First-principles data

Q: What does HSE06, corrected for spin-orbit coupling give for KPb2Cl5 (potassium lead chloride) (space group P21/c) (remark: it relaxed far from the starting structure)?
A: The formation energy is -1.38 eV/atom.

Measurements on SrTe (Fm-3m) find a = 6.66 Å (NaCl type, 298 K).
Q: What does HSEsol give for rock-salt strontium telluride?
A: The lattice constant a is 6.624 Å.

Q: What does rVV10 give for iseite (Mn2Mo3O8)?
A: The net magnetic moment is 0.00 μB/atom.

Task: estimate the r2SCAN+D4 result for YNiSi3 (space group Cmmm).
Answer: formation energy -0.73 eV/atom

Task: estimate the PBE0 result for barite-type barium chromate (remark: from a calculation that gave no moduli).
Answer: elastic constant C11 83.7 GPa, elastic constant C12 40.1 GPa, elastic constant C13 40.6 GPa, elastic constant C33 99.2 GPa, elastic constant C44 -3.6 GPa and elastic constant C66 13.0 GPa

Experiment gives CoSi2 (Fm-3m) a Debye temperature of 510 K.
Q: What does rev-vdW-DF2 give for fluorite-type cobalt disilicide (space group Fm-3m)?
A: The longitudinal speed of sound is 7.39 km/s, the transverse speed of sound is 3.69 km/s and the Debye temperature is 524 K.

Q: What does AM05 give for Ce3Ga3Ge2O10S3 (space group P-62c)?
A: The volume is 15.4 Å³/atom.

As measured, Mg3Al2Si3O12 (Ia-3d) has a shear modulus of 92 GPa (pyrope, garnet, single crystal, 298 K), a Poisson's ratio of 0.28 (pyrope garnet), a C11 of 296.2 GPa (garnet, Brillouin scattering) and a C12 of 111.1 GPa (pyrope, garnet, single crystal, 298 K).
Q: What does revPBE give for Mg3Al2Si3O12 (space group Ia-3d)?
A: The isotropic shear modulus is 77.9 GPa, the isotropic Young's modulus is 199 GPa, the isotropic Poisson's ratio is 0.275, the elastic constant C11 is 253 GPa, the elastic constant C12 is 94.6 GPa and the elastic constant C13 is 94.6 GPa.

Measurements on Ba2GdInSe5 (Cmc21) find a band gap of 2.24 eV (diffuse reflectance).
Q: What does PBE+D3 give for Ba2GdInSe5 (space group Cmc21)?
A: The computed least direct gap is 1.11 eV.

Q: What does r2SCAN+D4 give for Eu2W3O12 (europium(III) tungstate) (space group C2/c)?
A: The computed band gap is 0.66 eV.

Task: estimate the RPBE result for rutile ZnF2 (space group P42/mnm).
Answer: highest phonon at Γ with LO-TO splitting 454 cm⁻¹

In the lab, ErPdSb (F-43m) shows a = 6.472 Å (single crystal, single-crystal X-ray diffraction).
Q: What does OFR2 give for ErPdSb (space group F-43m)?
A: The lattice constant a is 6.469 Å.

Measurements on BaSn5 (P6/mmm) find a Debye temperature of 182 K (roughly, from the low-temperature heat capacity, on a single crystal).
Task: estimate the revPBE+D3 result for BaSn5 (space group P6/mmm).
Answer: longitudinal speed of sound 3.13 km/s, transverse speed of sound 1.69 km/s and Debye temperature 181 K

Task: estimate the HISS result for CsLu7S11 (space group Cmce) (after r2SCAN+rVV10 structural relaxation).
Answer: computed least direct gap 3.30 eV

As measured, LiI (Fm-3m) has a bulk modulus of 17.2 GPa (rocksalt, 298 K, isothermal, from compiled compressibilities).
Task: estimate the MS2 result for LiI (space group Fm-3m).
Answer: bulk modulus 22 GPa

In experiments on Se (P3221), the volume is 27.26 Å³/atom (diffraction).
Task: estimate the r2SCAN+D4 result for trigonal Se (space group P3221).
Answer: volume 27.5 Å³/atom

Q: What does HSE06, corrected for spin-orbit coupling give for half-Heusler HfCoSb (space group F-43m)?
A: The computed least direct gap is 2.46 eV.

Task: estimate the HSE06+D3 result for Ce15B8N25 (space group R-3c).
Answer: computed band gap 0.52 eV

As measured, CaZrO3 (Pnma) has a formation enthalpy of -1776 kJ/mol (powder, 298.15 K, hydrofluoric acid solution calorimetry).
Task: estimate the RPBE result for orthorhombic calcium zirconate.
Answer: formation energy -3.12 eV/atom

Measurements on CoP3 (Im-3) find a volume of 14.33 Å³/atom (diffraction).
Task: estimate the OFR2 result for CoP3 (cobalt triphosphide) (space group Im-3).
Answer: volume 14.2 Å³/atom

Experiment gives ZnGa2O4 (Fd-3m) a highest zone-centre phonon of 714 cm⁻¹ (Raman).
Q: What does rev-vdW-DF2 give for spinel zinc gallate (remark: without LO-TO splitting)?
A: The highest zone-center phonon frequency is 673 cm-1.

Experimentally, HgSO4 (Pmn21) has a band gap of 4.13 eV (298 K, UV-Vis-NIR transmittance).
Q: What does HSE06+D3 give for HgSO4 (mercuric sulfate) (space group Pmn21)?
A: The computed band gap is 3.33 eV.

Q: What does HSE06+D3 give for SrO2 (space group I4/mmm)?
A: The computed band gap is 4.55 eV.

Measurements on VO (Fm-3m) find a formation enthalpy of -431.8 kJ/mol (face-centred cubic, 298 K).
Task: estimate the DFT (PBE) result for rock-salt vanadium monoxide (space group Fm-3m).
Answer: formation energy -1.67 eV/atom

Task: estimate the r2SCAN+D3 result for CuAu-I-type platinum manganese (remark: in its own antiferromagnetic order).
Answer: net magnetic moment 0.00 μB/atom

In the lab, Ba3Dy2P4S16 (Pbcn) shows a = 19.112, b = 10.265, c = 12.602 Å (293 K, diffraction, on the paper's own axes).
Q: What does SCAN give for Ba3Dy2P4S16 (space group Pbcn)?
A: The lattice constant a is 19.222 Å, the lattice constant b is 10.304 Å and the lattice constant c is 12.671 Å.

Task: estimate the B3LYP result for Cu3SbSe4 (space group I-42m).
Answer: bulk modulus 51 GPa

Experiment gives Tl3AsSe3 (R3m) a band gap of 1.3 eV.
Task: estimate the evGW0 result for Tl3AsSe3 (thallium arsenic selenide) (space group R3m) (after r2SCAN+rVV10 structural relaxation).
Answer: computed least direct gap 1.41 eV

Q: What does vdW-DF2 give for ThOS (space group P4/nmm)?
A: The formation energy is -3.33 eV/atom.

When MoO3 (orthorhombic alpha-MoO3, Pnma) is measured, the smallest direct gap is 3.2 eV (nanostructure, diffuse reflectance spectroscopy).
Q: What does DD-r2SCANH with spin-orbit coupling give for alpha-molybdenum trioxide (space group Pnma) (after r2SCAN+rVV10 structural relaxation)?
A: The computed least direct gap is 4.80 eV.

In experiments on Na2O2 (P-62m), a = 6.22, c = 4.47 Å.
Q: What does vdW-DF3-opt2 give for Na2O2 (sodium peroxide) (space group P-62m)?
A: The lattice constant a is 6.192 Å and the lattice constant c is 4.447 Å.

Measurements on CuCl (F-43m) find a band gap of 3.4 eV (4 K).
Q: What does HSEsol give for zinc-blende copper(I) chloride?
A: The computed least direct gap is 2.29 eV.